Calculated properties

compound; symmetry; method; volume [Å³/atom]; expt.
tin dioxide; Imma, No. 74; PET-OMAD-S (machine-learned potential); 21.7; SnO2 (P42/mnm): volume = 11.97 Å³/atom (diffraction)